Calculated properties

1. Cu2HgSnTe4 (I-42m): HSE12s calculated Eg 0.44 eV
2. GeBiSbSe4 (Cm): sX-LDA calculated Eg 0.30 eV
3. Sb4AlP5 (I-4m2): HSE calculated Eg 0.00 eV
4. NiPtAgCuAl4 (Pmm2): MS2 calculated Eg 0.00 eV
5. C6H4N2Se (P21/c), at 3 GPa: HSE06+D3(BJ) calculated Eg 4.05 eV
6. ZrVFe3Co (R3m), on the lattice of ZrNbFe3Co: PBEsol+DMFT calculated Eg 0.00 eV
7. FeSi-type ruthenium monosilicide, +2.4% uniaxial strain along [110]: HSE calculated Eg 0.65 eV; vs expt.: unstrained RuSi (P213): band gap = 0.26 eV (electrical transport)
8. Sc2RuPt (Fm-3m): HLE17 calculated Eg 0.00 eV
9. Cd7BeS6Se2 (P3m1): TASK calculated Eg 2.13 eV
10. Ti3Sn (Pm-3m), -1.6% biaxial strain in the (001) plane: HSE12s calculated Eg 0.00 eV
11. Y2Zr2Se3S3 (Pm): HSE calculated Eg 0.00 eV
12. Mg3PtAg2 (P4/mmm): DFT-LDA calculated Eg 0.00 eV
13. ScBiGa2O6 (P-3), on the lattice of YScGa2O6: mBEEF calculated Eg 3.04 eV
14. In3AsS3 (Cm), -0.75% biaxial strain in the (010) plane: r²SCAN calculated Eg 0.77 eV
15. monoclinic benzene (C6H6), at 4 GPa: r2SCAN+D3(BJ) calculated Eg 4.06 eV
16. CaIn2SnO6 (R-3): HSE calculated Eg 3.85 eV
17. Co6GaAl5 (Cmmm): HSE calculated Eg 0.00 eV
18. Cr3Cu (P63/mmc): GGA-PBEsol calculated Eg 0.00 eV
19. Sr2Cu2O5 (Pbam): r²SCAN calculated Eg 0.00 eV
20. platinum(II) sulfide (P4_2/m), -2% biaxial strain in the (100) plane: HSE calculated Eg 1.18 eV; vs expt.: unstrained PtS (P42/mmc): optical gap = 1.4 eV (at an unstated temperature, by diffuse reflectance)
21. Ti3Nb2V2N7 (R3m), +2.25% biaxial strain in the (0001) plane: GGA-PBEsol calculated Eg 0.00 eV
22. Zr3SSe3Te2 (P3m1): HSE06+D3(BJ) calculated Eg 0.00 eV
23. D022 VPt3 (I4/mmm): HSE calculated Eg 0.00 eV
24. CrMnSe4 (C2/m): HSE calculated Eg 0.00 eV
25. lithium hexafluoroantimonate (Fm-3m): WC calculated Eg 4.77 eV
26. VCrRh10 (Imm2): HSE calculated Eg 0.00 eV
27. Nb2MnFeIr2Al2 (P-4m2), +0.75% biaxial strain in the (001) plane: HSE calculated Eg 0.00 eV
28. C3H9ClSi (P2_1/m), +3% biaxial strain in the (100) plane: HSE06+D3 calculated Eg 7.17 eV
29. Ga2Si2Se7 (C2/m): GW (G0W0@HSE06) calculated Eg 0.97 eV
30. Mg6Te5Se (C2/m), +3.6% shear strain between [001] and [010]: M05 calculated Eg 1.86 eV
31. AgCu2I4 (P-42m), at 1 GPa: BEEF-vdW calculated Eg 0.00 eV
32. KAg2BiCl6 (R-3): r²SCAN calculated Eg 3.57 eV